DFT results

Formula, Symmetry, System, expt., Functional, Remark, Result
2H-GaSb, -, -, "GaSb (P63mc): band gap 0.84 eV (nanostructure, monochromated valence EELS onset)", SCAN, doubtful: so small a gap may close between the k-points, calculated band gap 0.04 eV
ZrPtGe, F-43m, -1% uniaxial strain along [110], "unstrained ZrPtGe (Pnma): volume 16.91 Å³/atom (295 K, diffraction)", GGA-PBEsol, -, mean atomic volume 19.2 Å³ per atom
zinc-blende GaAs, F-43m, -1.5% biaxial strain in the (001) plane, unstrained GaAs (F-43m): volume 22.59 Å³/atom (diffraction), MS2, -, mean atomic volume 22.2 Å³ per atom
ZnO, -, 6 GPa, "ZnO (P63mc) at ambient pressure: electron mobility 205 cm²/(V s) (298 K, Hall mobility); ZnO (hexagonal, P63mc): electron mobility 167 cm²/(V s) (single crystal, 9.3e+16 carriers per cm³, along c, Hall mobility, hydrothermal, n-type); ZnO (wurtzite, P63mc) at ambient pressure: electron mobility 150 cm²/(V s) (single crystal, in the basal plane, 300 K, Hall mobility)", PBEsol on HSE06 bands + spin-orbit coupling, -, "electron mobility (directional average, 300 K) 271.5 cm2/V·s; in-plane (basal) electron mobility at room temperature 297.2 cm2/V·s; mobility of electrons parallel to the c axis at room temperature 220.3 cm2/V·s"
CaF2, Fm-3m, -, -, GGA-PBE, -, lowest zone-center optical phonon frequency (negative if imaginary) 258.9 cm-1
chalcopyrite AgAlS2, I-42d, -, volume 20.80 Å³/atom (diffraction), PBE+D3(BJ), -, mean atomic volume 21.1 Å³ per atom
K2S, Fm-3m, 2 GPa, -, HSE06@PBE, -, calculated band gap 3.62 eV
Al, I41/amd, -, Al (Fm-3m): volume 16.41 Å³/atom (diffraction), GGA-PBEsol, -, mean atomic volume 18.8 Å³ per atom